Simulation summary

| crystal | space group | system | method | remark | result | observed |
|---|---|---|---|---|---|---|
| Hf6NO | P-31c | - | MACE-MPA-0 (machine-learned potential) | - | VRH shear modulus G 68.90 GPa; Young's modulus E in the Hill approximation 180.7 GPa; elastic stiffness constant C11 247.0 GPa; elastic stiffness constant C12 126.9 GPa; elastic stiffness constant C13 104.6 GPa; elastic stiffness constant C33 269.4 GPa | - |
| CsLaTe₂ | P6₃/mmc, No. 194 | Bi_Te defect, Bi doping level: 6.25% | DFT (r2SCAN) | - | unit-cell edge length a 4.757 Å; c 17.96 Å; average distance from the dopant site to its 3 nearest neighbors 3.346 Å; atomic volume change ΔΩ/Ω0 0.362 % | - |
| zinc diphosphide | Pna2₁, No. 33 | - | HISS | - | theoretical direct band gap 2.888 eV | ZnP2 (P41212): smallest direct gap = 2.46 eV (optical spectra) |
| (010) Sn₃Si₆C surface | Imm2, No. 44 | thickness t = 3.9 Å | hybrid DFT (HSE06) | - | theoretical Eg 0.21 eV | - |
| Ca₄MgAg₃ | P4/mmm, No. 123 | Au_Ag defect (site 2 of 3), 1 out of 12 | DFT (r2SCAN) | - | unit-cell edge length a 5.255 Å; c 7.584 Å; average distance from the dopant site to its 14 nearest neighbors 3.465 Å; atomic volume change ΔΩ/Ω0 -0.695 % | - |
| Cd₂ZnS₂Se | Cm, No. 8 | neutral V_Se defect (site 1 of 2), 24-site supercell | hybrid DFT (HSE06) | - | theoretical largest spacing between adjacent energy levels near the Fermi level 1.791 eV; theoretical electronic gap between occupied and empty levels 1.791 eV | - |
| ZrSnSe₄ | Cmc2₁, No. 36 | 2D sheet, number of layers: 1 | MS-PBEl | - | E_vac − E_CBM 3.98 eV | - |
| (100) Pd₂Au₈Ag surface | C2/m, No. 12 | thickness t = 14.0 Å | HISS | doubtful: it includes the strain energy of another functional's geometry | specific surface energy 1.30 J/m^2 | - |